Calculated properties

Mg<sub>4</sub>SnSiO<sub>8</sub> (P3m1), under uniaxial strain of -2% in the [1-100] direction
functional: LDA
m<sub>e</sub>*: 0.41 m_e

Si<sub>2</sub>C<sub>3</sub> (Imma), +2.4% biaxial strain parallel to (010), zero out-of-plane strain
functional: rVV10
calculated bandgap energy: 0.0 eV

germanium(IV) oxide (C2/m)
functional: HSE06
calculated bandgap energy: 5.6 eV
measured: GeO2 (rutile, P42/mnm): band gap = 4.68 eV (10 K, optical absorption)

intermetallic Hf<sub>2</sub>Ni<sub>3</sub>CuGa<sub>2</sub> (P3m1)
functional: PET-OMat-S (machine-learned potential)
lowest zone-centre optic mode frequency (negative when imaginary): 91.76 cm^-1

intermetallic Mn<sub>2</sub>AlGa (P4/mmm)
functional: HSE06
remark: doubtful
elastic modulus C<sub>44</sub>: 45.69 GPa
ν<sub>H</sub>: 0.216
v<sub>L</sub> (polycrystal): 4.915 km/s
transverse wave speed c<sub>T</sub> in a polycrystalline solid: 2.956 km/s
elastic Debye temperature θ<sub>D</sub>: 386.8 K

C<sub>2</sub>H<sub>2</sub>Cl<sub>4</sub> (P2<sub>1</sub>/c), at p = 0.5 GPa
functional: r²SCAN+D3(BJ)
maximum first-shell bond length around carbon: 1.088 angstrom
relative volume variation: -4.405 %

C<sub>7</sub>H<sub>7</sub>BrN<sub>2</sub>S (P-1), at p = 1 GPa
functional: HSE06+D3
calculated bandgap energy: 4.3 eV

mercury bromide HgBr<sub>3</sub> (C2)
functional: TASK
harmonic average of the effective mass of holes over crystal directions: 2.044 m_e

4H-germanium carbide (P6<sub>3</sub>mc), under uniaxial strain of -4.5% in the [0001] direction
functional: r2SCAN
V/N: 11 A^3/atom

intermetallic MnPtSn (F-43m), in the unit cell of UPtSn
functional: r2SCAN
incompressibility: 31 GPa

lutetium manganese iridium arsenide Lu<sub>2</sub>MnIr<sub>4</sub>As<sub>3</sub> (P-4m2)
functional: MGGAC
remark: not the ground state
net magnetization: 0.3 μB per atom

intermetallic Sc<sub>3</sub>Fe<sub>2</sub>Co<sub>6</sub>Ni (R-3m)
functional: EV93
density of electronic states g(E) within roughly 0.4 eV on either side of the Fermi level: 1.076 states/eV per atom
spin polarization ratio near the Fermi energy: -55.59 %
largest single-site spin moment (m<sub>max</sub>): 2.360 μ_B

palladium platinum silicide PdPtSi<sub>2</sub> (P4mm), under uniaxial strain of +1% in the [100] direction
functional: HSE03
density of electronic states g(E) within roughly 0.2 eV on either side of the Fermi level: 0.149 states/eV per atom
strain energy: 0.106 meV/atom
uniaxial stress σ (positive in tension): 0.446 GPa

SrRhBr6 (R-3m)
functional: PBEsol
V/N: 33 A^3/atom

dimercury diiodide (I4/mmm)
functional: GW (G₀W₀@r²SCAN)
calculated minimum vertical band gap: 3.210 eV

indium orthovanadate (Cmcm)
functional: LDA
V/N: 13 A^3/atom
measured: volume = 13.53 Å³/atom (diffraction)

C<sub>2</sub>N<sub>4</sub>O<sub>4</sub>S<sub>3</sub> (C2/c)
functional: SCAN+rVV10
harmonic average of the effective mass of holes over crystal directions: 5.314 m_e

2H-tantalum disulphide, uniaxial strain ∥ [1-100]: +2.4%, transverse dimensions constant
functional: HSEsol+SOC
calculated bandgap energy: 0.0 eV

MgTiSi<sub>2</sub>O<sub>7</sub> (C2)
functional: sX-LDA
calculated bandgap energy: 5.1 eV

cobalt monogermanide (F-43m)
functional: HSE06
calculated bandgap energy: 0.0 eV
measured: CoGe (P213): band gap = 0 eV (metallic, no gap)

arsenic (Pm-3m)
functional: vdW-DF3-opt2
density of electronic states g(E) within roughly 0.2 eV on either side of the Fermi level: 0.425 states/eV per atom
average electron speed at the Fermi level: 16.32 10⁵ m/s

La5As4Sb (I4/mmm)
functional: SG4
V/N: 29 A^3/atom

magnesium molybdenum tungsten nitride Mg<sub>4</sub>Mo<sub>3</sub>WN<sub>8</sub> (Imm2), -3% equibiaxial strain in (001)
functional: r2SCAN
a: 2.825 angstrom
lattice constant b: 20.43 angstrom
unit-cell parameter c: 5.117 angstrom
density: 7.660 g/cm³
⟨d<sub>NN</sub>⟩: 2.086 angstrom
shortest N–neighbor distance in the first coordination shell: 2.082 angstrom

beta-acetonitrile (ethanenitrile) (Cmc2<sub>1</sub>), at p = 4 GPa
functional: r²SCAN+D3(BJ)
V/N: 8 A^3/atom
measured: C2H3N (Cmc21) at ambient pressure: volume = 10.74 Å³/atom (206 K, diffraction)

TiBi2ScO6 (R3), on the lattice of TiBi2FeO6
functional: rev-vdW-DF2+U
remark: doubtful: a missing or small moment may come from starting with too little spin, or none
density of electronic states g(E) within roughly 0.2 eV on either side of the Fermi level: 0.308 states/eV per atom

Au<sub>2</sub>ClF<sub>3</sub> (C2), C2 chemical order, 38% hetero-pairs
functional: rVV10
heat of formation: -0.8 eV atom⁻¹

copper manganese indium sulfide CuMn<sub>2</sub>InS<sub>4</sub> (I-42m), in the unit cell of CuMn<sub>2</sub>InSe<sub>4</sub>
functional: MS-PBEl
net magnetization: 0.0 μB per atom

AgPAsN (I2<sub>1</sub>2<sub>1</sub>2<sub>1</sub>)
functional: BEEF-vdW
remark: doubtful: it includes the strain energy of another functional's geometry
heat of formation: 0.2 eV atom⁻¹

CsCl-type AgLa (Pm-3m)
functional: r2SCAN
V/N: 28 A^3/atom
measured: volume = 26.58 Å³/atom (diffraction)

B2 TaRu (Pm-3m), at 4.5 GPa
functional: PBEsol
V/N: 15 A^3/atom
measured: TaRu (Pm-3m) at ambient pressure: volume = 16.19 Å³/atom (diffraction)

In<sub>4</sub>GaSb<sub>2</sub>As<sub>3</sub> (Cm), -1% equibiaxial strain in (100)
functional: HSE06
calculated bandgap energy: 0.2 eV

C<sub>4</sub>H<sub>4</sub>O<sub>2</sub> (P2<sub>1</sub>)
functional: LDA
m<sub>e</sub>*: 1.92 m_e